{"formula": "B2AsSb", "sg": "R3m", "case": "+0.75% uniaxial strain along [0001]", "xc": "PBEsol", "longitudinal speed of sound in a polycrystal [km/s]": 6.599, "transverse speed of sound in a polycrystal [km/s]": 4.188, "elastic Debye temperature [K]": 546.5}
{"formula": "TiSiO4", "sg": "I-4m2, tetragonal", "xc": "rigid-ion Morse (force field)", "longitudinal speed of sound in a polycrystal [km/s]": 8.932, "transverse speed of sound in a polycrystal [km/s]": 4.218, "elastic Debye temperature [K]": 520.4}
{"formula": "laurite (RuS2)", "xc": "PET-OMAD-S (machine-learned potential)", "longitudinal speed of sound in a polycrystal [km/s]": 7.246, "transverse speed of sound in a polycrystal [km/s]": 4.348, "elastic Debye temperature [K]": 587.7}
{"formula": "CaAuSb", "sg": "F-43m, cubic", "xc": "PET-OMAD-S (machine-learned potential)", "longitudinal speed of sound in a polycrystal [km/s]": 3.625, "transverse speed of sound in a polycrystal [km/s]": 2.001, "elastic Debye temperature [K]": 226.7}
{"formula": "Na2In2SeS3", "sg": "Cm, monoclinic", "xc": "PBEsol", "longitudinal speed of sound in a polycrystal [km/s]": 4.477, "transverse speed of sound in a polycrystal [km/s]": 2.585, "elastic Debye temperature [K]": 307.4}
{"formula": "Ge", "xc": "PET-OMAD-S (machine-learned potential)", "longitudinal speed of sound in a polycrystal [km/s]": 4.681, "transverse speed of sound in a polycrystal [km/s]": 2.731, "elastic Debye temperature [K]": 318.0, "experimental value": "longitudinal speed of sound 5.41 km/s, transverse speed of sound 3.18 km/s (298 K, quasi-isotropic), Debye temperature 370 K (diamond, 0 K)"}
{"formula": "B2 IrAl", "sg": "Pm-3m, cubic", "xc": "PBE", "longitudinal speed of sound in a polycrystal [km/s]": 5.265, "transverse speed of sound in a polycrystal [km/s]": 2.773, "elastic Debye temperature [K]": 385.7}
{"formula": "epsilon-FeSi", "sg": "P213, cubic", "case": "pressurized to 12 GPa", "xc": "PBEsol", "longitudinal speed of sound in a polycrystal [km/s]": 8.809, "transverse speed of sound in a polycrystal [km/s]": 5.069, "elastic Debye temperature [K]": 772.3, "experimental value": "FeSi (P213) at ambient pressure: Debye temperature 520 K"}
{"formula": "AlB3N4", "sg": "Cm, monoclinic", "xc": "PET-OMAD-S (machine-learned potential)", "longitudinal speed of sound in a polycrystal [km/s]": 13.07, "transverse speed of sound in a polycrystal [km/s]": 7.890, "elastic Debye temperature [K]": 1357}
{"formula": "half-Heusler TiPdGe", "xc": "PET-OMat-S (machine-learned potential)", "longitudinal speed of sound in a polycrystal [km/s]": 5.414, "transverse speed of sound in a polycrystal [km/s]": 2.788, "elastic Debye temperature [K]": 357.1}
{"formula": "full-Heusler HfNi2Sn", "sg": "Fm-3m", "xc": "PET-OMAD-S (machine-learned potential)", "longitudinal speed of sound in a polycrystal [km/s]": 4.408, "transverse speed of sound in a polycrystal [km/s]": 2.114, "elastic Debye temperature [K]": 287.6, "experimental value": "Debye temperature 280 K (calorimetric, low-temperature specific heat)"}
{"formula": "B2 RuAl", "xc": "PET-MAD-S 1.6 (machine-learned potential)", "longitudinal speed of sound in a polycrystal [km/s]": 6.546, "transverse speed of sound in a polycrystal [km/s]": 3.666, "elastic Debye temperature [K]": 513.5}
{"formula": "cubic NiP2", "xc": "PBEsol", "longitudinal speed of sound in a polycrystal [km/s]": 7.709, "transverse speed of sound in a polycrystal [km/s]": 4.499, "elastic Debye temperature [K]": 630.1}
{"formula": "zinc-blende AlP", "sg": "F-43m", "case": "+1.2% biaxial strain in the (001) plane", "xc": "PBEsol", "longitudinal speed of sound in a polycrystal [km/s]": 7.863, "transverse speed of sound in a polycrystal [km/s]": 4.437, "elastic Debye temperature [K]": 535.5, "experimental value": "unstrained AlP (F-43m): Debye temperature 687 K (300 K)"}
{"formula": "TiNbC2", "sg": "P4/mmm, tetragonal", "xc": "PBEsol", "longitudinal speed of sound in a polycrystal [km/s]": 9.409, "transverse speed of sound in a polycrystal [km/s]": 5.686, "elastic Debye temperature [K]": 854.9}
{"formula": "B2 ScAg", "sg": "Pm-3m", "xc": "PET-MAD-S 1.6 (machine-learned potential)", "longitudinal speed of sound in a polycrystal [km/s]": 4.454, "transverse speed of sound in a polycrystal [km/s]": 2.380, "elastic Debye temperature [K]": 291.4}